FePt3 (P4/mmm)
functional: WC
remark: not the ground state; doubtful
magnetocrystalline anisotropy energy (positive for an easy axis): 0.811 meV per atom
MCA energy density (+ easy axis, − easy plane): 9.043 MJ/m³
measured: FePt3 (chemically disordered, Fm-3m): magnetic anisotropy constant 0.006 MJ/m³ (film, uniaxial Ku, disordered by ion irradiation)

TiHf2S3Se3 (R3)
functional: TASK
calculated Eg (direct): 1.236 eV

CoTa (P4/mmm)
functional: r2SCAN meta-GGA
remark: not the ground state
net magnetic moment μ: 0.9 μ_B/atom

Pt4S3Se7Sn (P3m1), -2.25% (0001) biaxial strain
functional: r2SCAN+D3(BJ)
E_strained − E_unstrained: 12.41 meV per atom
mean in-plane normal stress in the tension-positive convention: -4.184 GPa

KNbO3 (Pm-3m), at 16 GPa
functional: r2SCAN meta-GGA
volume: 12 Å^3/atom
measured: KNbO3 (P4mm) at ambient pressure: volume 12.98 Å³/atom (diffraction)

Bi2MgO6 (P-31m)
functional: r2SCAN meta-GGA
remark: doubtful
hole conductivity effective mass (directional harmonic mean): 4.057 m_0

NiAs-type ScTe, -2.4% uniaxial deformation along [11-20]
functional: GGA-PBEsol
remark: doubtful
E_strained − E_unstrained: 3.529 meV per atom

CoAl3 (P63/mmc)
functional: rMS-RPBEl
volume: 14 Å^3/atom

AgAlHfPd (P42/mmc)
functional: optB86b-vdW
calculated Eg: 0.0 eV

SSe3Sn3Te2 (P3m1)
functional: PET-OMAD-S (machine-learned potential)
remark: doubtful: it includes the strain energy of another functional's geometry
formation energy from the elements: -0.2 eV atom⁻¹

C4H10N2O2 (Pnma), +0.8% (100) biaxial strain
functional: PBEsol+D3(BJ)
effective mass of electrons: 2.27 m_0

IN3O3Ru (P63mc), in the unit cell of RuN3O3Br
functional: LAK
remark: doubtful
hole conductivity effective mass (directional harmonic mean): 2.771 m_0

Al2BaO6Zr (P4/mmm)
functional: evGW0@r2SCAN
calculated Eg (direct): 3.809 eV

AgCu3Ge2S4Se2 (P1)
functional: HSE06 hybrid DFT
calculated Eg (direct): 1.296 eV

Cd4S4SeZn (P1)
functional: PET-OMAD-S (machine-learned potential)
volume: 24 Å^3/atom

SnC (R3m)
functional: r2SCANh
calculated Eg (direct): 1.647 eV